Compound & Symmetry & Case & Theory & Remark & Result & observed \\
\hline
FeBi2F8 (010) & C2/m & 3.7 Å thick & PBEsol+SOC & - & largest atomic spin magnetic moment 3.625 μ_B; largest orbital moment magnitude on any atom 0.217 μ_B & - \\
ZrVI6 & P-31m & - & PBEsol+SOC & not the ground state & largest atomic spin magnetic moment 2.424 μ_B; largest orbital moment magnitude on any atom 0.031 μ_B & - \\
Na2MoCl2F4 & C2/m & - & PBEsol & - & largest atomic spin magnetic moment 1.588 μ_B & - \\
Rb2AgVSe4 (100) & Fddd & 7.4 Å thick & vdW-DF2 & - & largest atomic spin magnetic moment 2.080 μ_B & - \\
CoSb2O6 & P-31m & (10-10) surface, 9.0 Å film & PBEsol+SOC & not the ground state & largest atomic spin magnetic moment 2.610 μ_B; largest orbital moment magnitude on any atom 0.216 μ_B & - \\
SrAgVTe3 & P2_1/m & - & HSE06 & - & largest atomic spin magnetic moment 2.144 μ_B & - \\
rhombohedral lanthanum cobalt manganite (11-20) & - & 5.5 Å thick & HSE06 & - & largest atomic spin magnetic moment 3.325 μ_B & - \\
HfVO4 & P2/c & (010) surface, 10.2 Å film & r2SCAN+D3(BJ)-ATM & - & largest atomic spin magnetic moment 0.862 μ_B & - \\
M-YTaO4 & C2/c & Br substituting for O (3-fold site), 1 in 16 & PBEsol & doubtful: differences from other cells or methods may come from unequal k-meshes, smearings or other settings & largest atomic spin magnetic moment 0.215 μ_B & - \\
VSCl & C2/m & 2D slab, 1 layer thick & r2SCAN & - & largest atomic spin magnetic moment 1.833 μ_B & - \\
FeF2 (iron(II) fluoride) & Pbcn & (010) face, 11.5 Å thick & BEEF-vdW & not the ground state & largest atomic spin magnetic moment 3.688 μ_B & - \\
lacunar spinel V4GaSe8 & F-43m & (001) surface, 10.0 Å film & HISS & doubtful: the cells may differ in a second way, such as a distortion that only some of them made, so their differences needn't come from the stated change & largest atomic spin magnetic moment 2.015 μ_B & - \\
modified spinel magnesium orthosilicate & - & molybdenum substitutional on magnesium (site 2 of 3), substituted fraction x = 1/16 & r2SCAN+rVV10 & doubtful: differences from other cells or methods may come from unequal k-meshes, smearings or other settings & largest atomic spin magnetic moment 1.258 μ_B & - \\
Na2Li2NpO5 & Cm & - & HSE06 & - & largest atomic spin magnetic moment 0.975 μ_B & - \\
wolframite-type nickel molybdate & - & - & vdW-DF2 & not the ground state & largest atomic spin magnetic moment 1.512 μ_B & NiMoO4 (C2/m): ordered moment = 1.45 μB (for Ni, 1.5 K, neutron powder diffraction) \\
GdScCu8Ga2 & P-4m2 & - & BEEF-vdW & - & largest atomic spin magnetic moment 6.765 μ_B & - \\
Ba2CrO3F & P4/nmm & (100) surface, 7.9 Å film & HSE06 & - & largest atomic spin magnetic moment 2.518 μ_B & - \\
SrCu3O4 & Cmmm & - & r2SCAN+D3(BJ) & - & largest atomic spin magnetic moment 0.575 μ_B & - \\
Mn7PdN2 & P4/mmm & - & HSE06 & - & largest atomic spin magnetic moment 4.235 μ_B & - \\
Sr2CoReO6 & I4/m & - & PBEsol & - & largest atomic spin magnetic moment 2.310 μ_B & - \\
Ba2LaFeO6 & Fm-3m & - & PBEsol & not the ground state & largest atomic spin magnetic moment 2.316 μ_B & - \\
LaMnO3 & Pnma & - & r2SCAN & - & largest atomic spin magnetic moment 3.560 μ_B & ordered moment = 3.7 μB (orthorhombic, for Mn, 4.2 K) \\
H6AsNO4 & I-42d & C substituting for N, 1 in 4 & r2SCAN & doubtful: the cell's symmetry or starting geometry may have kept it from a lower structure & largest atomic spin magnetic moment 0.212 μ_B & - \\
Ba2SrIrO6 & C2/m & - & PBEsol+SOC & - & largest atomic spin magnetic moment 1.109 μ_B; largest orbital moment magnitude on any atom 0.117 μ_B & - \\
H3CuZnO3Cl & P2_1/m & - & MS1 & - & largest atomic spin magnetic moment 0.703 μ_B & - \\
CrCdO6I & P312 & - & HSE06 & not the ground state & largest atomic spin magnetic moment 2.578 μ_B & - \\
Cs2InCrBr6 & Fm-3m & - & r2SCAN+rVV10 & not the ground state & largest atomic spin magnetic moment 3.012 μ_B & - \\
Ge3Si & P3m1 & As substituting for Si (site 1 of 4), 1 in 12 & r2SCANh & - & largest atomic spin magnetic moment 0.079 μ_B & - \\
CeSF & P4/nmm & (001) surface, 13.8 Å film & HSE12s & doubtful: the cells may be in different spin or electronic states, so their differences needn't come from the stated change & largest atomic spin magnetic moment 0.962 μ_B & - \\
KMnF3 (potassium manganese fluoride) & - & (100)-oriented slab, thickness ≈ 9 Å, H substituted for the outermost F & HSE12 & - & largest atomic spin magnetic moment 4.459 μ_B & - \\
NdNi2B2C & I4/mmm & - & BEEF-vdW & - & largest atomic spin magnetic moment 2.964 μ_B & - \\
NpOSe & P4/nmm & - & SCAN+rVV10 & - & largest atomic spin magnetic moment 3.361 μ_B & - \\